Simulation summary

When Ti2BiLiO6 (space group #146) (+2% biaxial strain in the (0001) plane) is calculated with HSE, the computed smallest direct gap is 4.150 eV. We ran PBE+D3(BJ) on WMo3S6Se2 (space group Cm) and found that its formation energy is -0.9 eV per atom. We ran rigid-ion Morse (force field) on SiGeO4 (space group #65) and found that its volume is 9 Å³ per atom. We ran DFT-LDA on NbZrN2 (space group #187) and found that its density of states within about 0.2 eV of the Fermi level is 0.370 states/eV per atom and its mean Fermi velocity is 4.407 10⁵ m/s. When Hg2Zn2SeTe3 (space group R3m) is calculated with PET-OMAD-S (machine-learned potential), the shear modulus (Hill average) is 16.29 GPa, the Young's modulus (Hill average) is 43.71 GPa, the elastic constant C11 is 70.75 GPa, the elastic constant C12 is 33.46 GPa, the elastic constant C13 is 30.89 GPa and the elastic constant C33 is 82.77 GPa. When α-gallium is calculated with SevenNet-l3i5 (machine-learned potential) (remark: without LO-TO splitting), the highest zone-center phonon is 182 cm⁻¹. Experimentally, it has a highest zone-centre phonon of 246 cm⁻¹ (Raman scattering). When InAlYN3 (space group #156) is calculated with MACE-MPA-0 (machine-learned potential), the shear modulus (Hill average) is 68.02 GPa, the Young's modulus (Hill average) is 179.6 GPa, the elastic constant C11 is 277.7 GPa, the elastic constant C12 is 135.1 GPa, the elastic constant C13 is 89.62 GPa and the elastic constant C33 is 310.7 GPa. When ZnS (space group P63/mmc) is calculated with r²SCAN, the volume is 16 Å³ per atom. In experiments on ZnS (8-layer polytype, P63mc), the volume is 19.71 Å³/atom (diffraction). When cubic perovskite strontium hafnate is calculated with WC, the computed band gap is 3.6 eV. As measured, it has a band gap of 6.1 eV (cubic perovskite). When YNaSeTe (space group #160) is calculated with GGA-PBE, the volume is 29 Å³ per atom. When alpha-magnesium antimonide is calculated with LAK (remark: doubtful: it includes the strain energy of another functional's geometry), the formation energy is -0.3 eV per atom. When it is measured, the formation enthalpy is -0.6221 eV/atom. When In3Ga2P4As (space group R3m) (+1.5% uniaxial strain along [0001]) is calculated with SevenNet-0 (machine-learned potential), the energy relative to the unstrained cell is 1.329 meV/atom and the uniaxial stress, positive in tension is 1.163 GPa. We ran WC on γ′-Fe4C (space group #221) and found that its magnetic moment is 1.6 μB per atom. We ran MS2 on NbTaScLaO8 (space group #3) and found that its computed band gap is 3.9 eV. When NiCu2 (space group Fm-3m) is calculated with DFT-LDA (remark: doubtful: differences from other cells or methods may come from unequal k-meshes, smearings or other settings; without LO-TO splitting), the highest zone-center phonon is 287 cm⁻¹. When Al4NiRhIr2 (space group #99) (+0.75% biaxial strain in the (001) plane) is calculated with GGA-PBE, the lattice constant a is 3.007 Å, the lattice constant c is 11.79 Å, the density is 10.18 g/cm³, the mean distance to the nearest neighbour is 2.575 Å, the shortest distance from Ir to its first shell of neighbours is 2.613 Å and the longest distance from Ir to its first shell of neighbours is 3.040 Å.